DFT results

With a Pourbaix diagram (r2SCAN, with tabulated energies of ions and oxides), we obtain for Sc3V11C12 (R-3) (pH: 7) a driving force to decompose in water at pH 7 and 0 V of 1.23 eV per atom, a share of its atoms other than O and H that dissolve or leave as gas at pH 7 and 0 V of 46 % and a volume of the solids with oxygen that it turns into at pH 7 and 0 V, over its own of 1.4.
With r2SCAN+rVV10, we obtain for FrTh2As3 (P-3m1) a shear modulus of 26 GPa and a Young's modulus of 68 GPa.